crystal & space group & system & method & remark & result & experimental value \\
\hline
Ag$_3$LiPd$_2$Y$_6$ & I4mm & - & r²SCAN & - & mean atomic volume 23 Å3/atom & - \\
zinc-blende InSb & F$\bar{4}$3m & +2.4% strain along [001], no Poisson relaxation & mBJ & doubtful: the gap is so narrow that the bands may be crossed or inverted & calculated VBM–CBM gap 0.1 eV & unstrained InSb (zincblende, F-43m): band gap = 0.17 eV (300 K) \\
Zn$_3$CdMg$_2$S$_6$ & P3m1 & - & N12 & - & mean atomic volume 17 Å3/atom & - \\
V$_3$WZr$_2$ & R$\bar{3}$m & - & PET-OMat-S (machine-learned potential) & - & lowest Γ-point phonon frequency excluding acoustic modes (imaginary reported as negative) 124.6 cm⁻¹ & - \\
TaIrGe & F-43m & - & rev-vdW-DF2 & - & lowest Γ-point phonon frequency excluding acoustic modes (imaginary reported as negative) 177.3 cm⁻¹ & - \\
Ga$_2$AgLiS$_4$ & I$\bar{4}$2m & - & vdW-DF2 & - & bulk modulus K 47 GPa & - \\
BeNaP & P$\bar{6}$m2 & - & TASK & doubtful & conduction-band effective mass 0.70 m₀ & - \\
V$_2$ZnO$_6$ & C2 & biaxially strained by +1.5% in the (100) plane & PBEsol+DMFT & - & largest long-lived d-shell local moment in the paramagnetic state 0.000 Bohr magnetons; instantaneous d-shell moment (maximum over sites) 1.468 Bohr magnetons & - \\
In$_2$CdS$_4$ & I$\bar{4}$2m & in the unit cell of CdIn$_2$Se$_4$ & GGA-PBEsol & without LO-TO splitting & highest optical phonon frequency at Γ 292 cm⁻¹ & unstrained In2CdS4 (spinel, Fd-3m): highest zone-centre phonon = 374 cm⁻¹ (76 K, A1g, Raman) \\
Cu$_3$SrO$_4$ & Cmmm & - & r2SCAN+D3(BJ)-ATM & - & mean atomic volume 13 Å3/atom & - \\
HfPtPd2 & P4/mmm & - & RPA@r2SCAN & - & ΔH$_f$ -1.0 eV atom⁻¹ & - \\
AuSb & Cmcm & - & LDA & - & D(E) averaged from about 0.2 eV below to about 0.2 eV above E$_F$ 0.387 states/eV per atom; mean carrier speed at the Fermi energy 7.957 10⁵ m/s & - \\
TaC & P$\bar{6}$2m & - & PET-OMAD-S (machine-learned potential) & - & mean atomic volume 12 Å3/atom & TaC (Fm-3m): volume = 11.04 Å³/atom (diffraction) \\
InCrO2 & R-3m & - & MACE-MPA-0 (machine-learned potential) & - & G$_{Hill}$ 60.49 GPa; isotropic Young's modulus in the Voigt–Reuss–Hill (VRH) scheme 156.5 GPa; C11 229.8 GPa; C12 78.33 GPa; C13 36.28 GPa; C33 391.9 GPa & - \\
Al5N4 & R-3m & - & HSE06+D3(BJ) & - & D(E) averaged from about 0.2 eV below to about 0.2 eV above E$_F$ 0.037 states/eV per atom & - \\
HgLiSeI & R3m & - & r²SCAN & - & conduction-band effective mass 0.06 m₀ & - \\